Task: estimate the r²SCAN result for Zn substituting for Ga paired with B substituting for Ga in α-GaN (charge -1, C1 symmetry, atom: the defect's B, with 4 N as neighbours).
Answer: on-site force constant along the stiffest axis (all other atoms fixed) 18.6 eV/Å², on-site IFC (intermediate axis, other atoms fixed) 14.7 eV/Å² and on-site force constant along the softest direction (all other atoms fixed) 14.0 eV/Å²

Q: What does r²SCAN give for heavily doped InP (F-43m) with 3.7% substitution of P by Ge ([Ge] = 7.3×10²⁰ cm⁻³) (regular array of uncharged dopant atoms, r2SCAN+rVV10-optimized cell of the undoped host, spin-orbit effects omitted) (remark: not checked against measurements)?
A: The Fermi level penetration into the valence band (rigid bands of the pure host, same hole density) is 0.196 eV and the density of states at E_F with the host bands unperturbed and E_F shifted to give the same hole concentration is 5.7e+21 per eV per cm³.

Q: What does HSE give for a H interstitial paired with B substituting for Si in quartz (SiO2) [P3221] (charge +1, spin 1/2, about C1 symmetry, nucleus: O with 1 B at 1.37 Å and 1 Si at 1.63 Å, 2.38 Å from the atom with the most spin) (remark: HSE06, which gave the structure, may spread the hole too far)?
A: The isotropic hyperfine interaction with the oxygen-17 nucleus is -2.25 MHz, the ¹⁷O axial hyperfine parameter b with A∥ = a + 2b is -4.34 MHz, the ¹⁷O quadrupole coupling constant is -6.48 MHz, the electric field gradient asymmetry parameter is 0.24, the Voronoi atomic spin population ρ is 0.023 electrons and the s-orbital spin population in the atom's PAW sphere is 0.001 electrons.

Task: estimate the LAK on r2SCAN geometries result for an O atom (bonded to 1 In, 1 Ga and 2 Zn; 3.78 Å from the defect) at an O vacancy holding one H (charge +1; as H on metal; the missing O was bonded to 2 In, 1 Ga and 1 Zn; nearest metals Zn at 2.1 Å, Ga at 2.2 Å, In at 2.6 Å, In at 2.7 Å and Ga at 3.3 Å) in InGaZnO4 in a low-density amorphous state at 4.75 g/cm³ (remark: such values missed their lab check; a learned potential made the glass).
Answer: ¹⁷O quadrupolar coupling constant C_Q -2.68 MHz

Task: estimate the r²SCAN result for the Mo-F complex formed by replacing two Cu atoms with one Mo and one F in Cu [Fm-3m] (108-site supercell, pair separation 2.10 Å, lattice-site separation 2.53 Å, 4 common host neighbors).
Answer: relaxation volume change ΔV_rel on pairing 0.2 Å^3, largest displacement among the host lattice atoms 0.16 angstrom, net Bader charge of molybdenum 0.74 e, minimum Mo-Cu distance 2.56 angstrom, distance of the molybdenum atom from its nominal lattice position 0.12 angstrom and net Bader charge of fluorine -0.74 e

Q: What does harmonic transition-state theory on r2SCAN+rVV10//rev-vdW-DF2 give for Ta(NH2)(HF)F* → Ta(NH2)F* + HF* on the N-terminated ε-TaN(10-11) surface (remark: the same calculation in rev-vdW-DF2 missed its lab check on barriers; freeing the products takes more than this barrier; a reactant or product has no intact minimum)?
A: The lg(k_fwd/s⁻¹) at 200 °C is 11.4, the lg(k_fwd/s⁻¹) at 300 °C is 11.7 and the lg(k_fwd/s⁻¹) at 400 °C is 11.9.

Q: What does RPBE on rescaled r2SCAN geometries give for a pair of Al atoms, each substituting for Rh, in Rh [Fm-3m] (periodic simulation cell of 108 sites) (remark: the same calculation in r2SCAN missed its lab check on indium's pairs in Cu and Ag)?
A: The binding energy E_b in the most energetically favorable arrangement identified (positive values indicate attraction) is -0.026 eV.

Task: estimate the r2SCAN+rVV10//rev-vdW-DF2 result for I3 Rh1 [C2/m] (remark: on a k-mesh that can miss the band edges).
Answer: computed VBM–CBM gap 1.2 eV
In the lab, it shows an optical gap of 1.2 eV (powder).

Q: What does ωB97M-V//ωB97X-D3(BJ) give for the reaction POI⁺(g) → PO(g) + I⁺(g) (remark: not checked against measurements)?
A: The D(0 K) is 3.03 eV.

Task: estimate the RPBE on rescaled r2SCAN geometries result for a freestanding 1.18 nm (111) film of Al3 Sc1 [Pm-3m] (5-atomic-layer film with current flowing along [10-1] at 300 K) (remark: not checked against measurements).
Answer: ballistic conductance per unit width for a Fermi level shift of -0.2 eV 6.78 G₀/nm, ballistic conductance per unit width for a Fermi level shift of -0.1 eV 5.11 G₀/nm, ballistic conductance per unit width for a Fermi level shift of +0.1 eV 5.81 G₀/nm and ballistic conductance per unit width for a Fermi level shift of +0.2 eV 6.50 G₀/nm

Task: estimate the r²SCAN result for hexagonal wurtzite Al0.75Sc0.25N having Be on 6.25% of its cation sites and compensating vacancies on 2.08% of its N sites (fully relaxed Al33Sc12Be3N47 supercell, one special quasi-random structure).
Answer: static dielectric tensor component ε_11 = ε_22 at constant strain (3 ∥ c) 9.55 and clamped static relative permittivity along the c axis 11.77

Q: What does ωB97M-V/SMD//B3LYP-D4 give for the aqueous cleavage of the Si-N bond of SiF3-N(SiH3)2 (a cluster model of silicon nitride) by H2SO4 (3 further explicit waters, etchant at 1 mol/L, its parts already together, associative path) (remark: this method missed its lab check; in ωB97M-V/SMD it lies below a neighboring minimum, so is no barrier from that side)?
A: The ΔG(separated reactants → H-transfer TS3) at 25 °C is 38.0 kJ mol⁻¹.

Task: estimate the PBE0-D3(BJ) on r2SCAN+rVV10 geometries result for the reaction Si-CH3 + NH3 → Si-NH2 + CH4 of one molecule with one Si-CH3 bond in OSG (SiCOH) with one methyl group per Si atom (modeled as Si22C22O33H66) (attack at the Si of one SiO3C1 unit, 1.84 Å bond picked for low final-state energy, leaving C attached to 3 H and 1 Si at 110°, 112° and 112° to this bond) (remark: barely checked against measurements; the glass is a bond-switching model; probably about 0.2 eV too low, to judge by coupled cluster on molecules).
Answer: energy of the transition state with respect to the separated reactants (free molecule and glass) 2.48 eV and activation barrier ΔE‡ referenced to the molecule's most stable precursor state at the bond 2.76 eV

Q: What does PBE0-D3(BJ) give for the gas-phase reaction NbCl5(NH3) → NbCl5 + NH3?
A: The R(Nb-N_LG) in the reactant, LG = leaving group is 2.339 angstrom, the summed Wiberg-Mayer bond order to the departing ligand is 0.36, the relaxed force constant of the cleaved bond, before cleavage is 109 N/m, the net Bader charge on the leaving group in the reactant is 0.13 e and the electronic dissociation energy with fragments kept at their geometries in the reactant is 144 kJ mol⁻¹.

Q: What does r2SCAN+rVV10 give for one Au atom on suspended single-layer 1H-MoTe2 with two vertically aligned Te vacancies, one per face (adsorbed state, relaxed)?
A: The Q_B(Au) is -0.33 e, the Hirshfeld magnetic moment of Au is 0.03 μ_B, the net spin moment is 1 μ_B and the shortest Au-Mo distance is 2.72 angstrom.

Q: What does optB88-vdW//rev-vdW-DF2 give for the loss of one H atom from adsorbed NH2 to the Co/Si-terminated CoSi(100) surface, leaving NH* and H* (remark: not checked against measurements)?
A: The reaction energy for separately adsorbed reactants and products is 0.57 eV.